At the DFT (r2SCAN) level, lanthanum oxide (La2O) [P4/mmm] shows a compression modulus of 74 GPa. At the DFT (r2SCAN) level, praseodymium iridium germanide (PrIrGe) [P4/nmm] shows a compression modulus of 80 GPa. Experimentally, MgAl2O4 (Pnma) has a bulk modulus of 213 GPa (calcium ferrite type, equation-of-state fit, K' fixed to 4). At the DFT (r2SCAN) level, magnesium aluminate [Pnma] shows a compression modulus of 155 GPa. According to r2SCAN+rVV10, Sr4Hf3Si(BO3)8 [P-1] has a compression modulus of 121 GPa. According to DFT (r2SCAN), Pd2PtAl6 [Immm] has a compression modulus of 127 GPa. According to r2SCAN+rVV10, rubidium niobium molybdenum selenide (RbNbMo2Se6) [P-62m] has a compression modulus of 39 GPa. At the DFT (r2SCAN) level, Zr3SiO8 [I-42m] shows a compression modulus of 228 GPa. According to DFT (r2SCAN), the Hf-Au compound HfAu3 [I4/mmm] has a compression modulus of 168 GPa. According to DFT (r2SCAN), ZrGe2 [Cmcm] has a compression modulus of 117 GPa. At the r2SCAN+rVV10 level, ordered Ga0.25Al0.75GeAsO6 [Pmm2] shows a compression modulus of 251 GPa. At the DFT (r2SCAN) level, potassium scandium sulfide (K2Sc6S9) [P-31m] shows a compression modulus of 41 GPa. According to DFT (r2SCAN), palladium aluminum telluride (Pd2AlTe) [P4/nmm] has a compression modulus of 42 GPa. According to r2SCAN+rVV10, gallium aluminum selenide (GaAl2Se3) [P-31m] has a compression modulus of 30 GPa. At the r2SCAN+rVV10 level, bismuth gold sulfide (BiAuS2) [P3121] shows a compression modulus of 32 GPa. At the r2SCAN+rVV10 level, AgIn(CO3)2 [P63/m] shows a compression modulus of 89 GPa. In experiments on La2O3 (P-3m1), the bulk modulus is 113 GPa (A-type hexagonal). At the r2SCAN+rVV10 level, hexagonal lanthanum oxide [P-3m1] shows a compression modulus of 125 GPa. According to DFT-PBEsol, La2NS [R-3m] has a compression modulus of 108 GPa. Experimentally, La2CuO4 (Cmce) has a bulk modulus of 114.5 GPa (polycrystal, 298 K, high-density powder samples). According to r2SCAN+U+rVV10, La2CuO4 [Cmce] has a compression modulus of 141 GPa. At the DFT (r2SCAN) level, Ru4Pt3 [Pnma] shows a compression modulus of 304 GPa. According to r2SCAN+D4, Bi2Ge3Se6 [C2/m] has a compression modulus of 23 GPa. According to DFT (r2SCAN), NaAgBeSiS4 [C2221] has a compression modulus of 53 GPa. According to DFT (r2SCAN), yttrium indium aluminum oxide (YInAl2O6) [Pmn21] has a compression modulus of 214 GPa. At the DFT (r2SCAN) level, YMgAlSiO6 [Ibca] shows a compression modulus of 171 GPa. According to r2SCAN+rVV10, CoSbAs [P21/c] has a compression modulus of 129 GPa. As measured, CrSi2 (P6222) has a bulk modulus of 172 GPa (single crystal). At the DFT (r2SCAN) level, chromium disilicide [I4/mmm] shows a compression modulus of 215 GPa. According to DFT (r2SCAN), copper germanide (CuGe2) [Fm-3m] has a compression modulus of 95 GPa. At the r2SCAN+U level, copper(II) chromate [Imma] shows a compression modulus of 60 GPa. At the DFT-PBEsol level, tantalum vanadium boride (TaVB2) [Cmcm] shows a compression modulus of 296 GPa. According to DFT (r2SCAN), Rb3Bi7O9Te3 [P63] has a compression modulus of 20 GPa. According to r2SCAN+rVV10, double perovskite Sr2YBiO6 has a compression modulus of 134 GPa. At the DFT (r2SCAN) level, copper molybdenum oxide (CuMo2O6) [P-1] shows a compression modulus of 108 GPa. According to r2SCAN+U+rVV10, orthorhombic SrCuO2 has a compression modulus of 105 GPa.